Simulation summary

| formula | space group | system | functional | remark | calculated Eg (direct) [eV] | expt. |
|---|---|---|---|---|---|---|
| lanthanum lutetium oxide | #156 | - | B3LYP | - | 6.445 | LaLuO3 (Pnma): optical gap = 5.6 eV (at an unstated temperature, on a single crystal) |
| GaZnInO4 | #160 | - | GW (G₀W₀@PBE) | - | 2.874 | GaZnInO4 (R-3m): band gap = 3.5 eV (single crystal) |
| Si3Ge2C3 | #35 | (001) in-plane biaxial strain of +1.5% | HSE06 | - | 0.490 | - |
| GaB3N3P | #25 | under an applied pressure of 2 GPa | GLLB-SC | - | 2.705 | - |
| HfSeTe | - | freestanding sheet | LDA | doubtful: the gap is so narrow that the bands may be crossed or inverted | 0.578 | - |
| lithium indium disulfide | #160 | - | RPBE | - | 0.796 | LiInS2 (Pna21): band gap = 3.57 eV (298 K) |
| In2SeS | - | sheet | PBE | - | 1.544 | - |
| KNaVNbO6 | #47 | at the lattice parameters of KNaTaNbO6 | WC | - | 0.473 | - |
| SrSnF4 | #129 | - | r2SCAN | - | 3.984 | - |
| Cd2STe | #115 | +1.5% biaxial (110) strain at constant perpendicular cell length | HSE06@PBE | - | 1.044 | - |
| MgCdAlGa3O8 | #160 | - | LDA | - | 2.579 | - |
| wurtzite beryllium monosulfide | - | - | HSE06@PBE | - | 6.268 | - |